Compound & Space group & System & Method & Remark & Result & expt. \\
\hline
Na2U2O7 & C2/m & - & HSE06 & - & computed E_g 3.6 eV & - \\
tetragonal N5Ti4 & I4/m & wavelength: 633, thickness: 10 & r²SCAN & - & difference in reflectivity between polarization directions at a wavelength of 633 nm 6 points & - \\
tetragonal SSi3Th4 & I4/mmm & - & G₀W₀@r2SCAN & - & G0W0 quasiparticle lifetime of electrons 2 eV above the Fermi level 8.8 fs; single-shot GW inelastic MFP of excited electrons at 2 eV 1.5 nm; single-shot GW inelastic MFP of excited electrons at 5 eV 0.3 nm; G0W0 hole lifetime at 2 eV 4.7 fs; hole IMFP at 2 eV (G0W0) 1.73 nm & - \\
cubic OTe3Zn4 & P-43m & - & r²SCAN & - & density 5.85 g cm⁻³; decomposition energy ΔE_d (compound minus competing phases) 216 meV atom⁻¹; cohesive energy 2.56 eV atom⁻¹ & - \\
ZrNi4Zn & F-43m & - & r²SCAN & - & shear modulus 78 GPa; Young's modulus of elasticity 205 GPa & - \\
chalcopyrite BCuSe2 & - & - & phonons at Γ and the response to a field (r2SCAN) & - & static dielectric constant used in AMSET 9.9; effective polar optical phonon energy 46 meV & - \\
Cu2ZnSiTe2Se2 & C2 & - & r²SCAN & - & atomic volume 24 Å^3/atom & - \\
tetragonal EuLi2S4Si & I-42m & - & r²SCAN & - & incompressibility 47 GPa & - \\
tetragonal Mn4NbTi5 & P4/mmm & - & r²SCAN & - & energy width of the hyperbolic regime 0.00 eV; CIELAB chroma 3; CIELAB lightness 76; a* 3; b* component in CIE L*a*b* color space -2; smallest principal value of ħω_p 1.56 eV & - \\
rhombohedral O9Sc4Sr3 & R3 & - & r2SCAN0 & - & computed E_g^dir 6.15 eV; density 4.50 g cm⁻³; decomposition energy ΔE_d (compound minus competing phases) 46 meV atom⁻¹ & - \\
orthorhombic BeGeN2 & Pna21 & - & HSE06 & - & computed E_g^dir 5.10 eV; density 4.99 g cm⁻³; decomposition energy ΔE_d (compound minus competing phases) -150 meV atom⁻¹ & BeGeN2 (Pmc21): band gap 4.9 eV (powder, diffuse reflectance) \\
tetragonal ordered Mg0.2Cd0.8O & I-4 & - & the Wannier-Mott model (on r2SCAN's masses and permittivity) & by the Wannier-Mott model & computed E_b of the optical-gap exciton 0.06 eV & - \\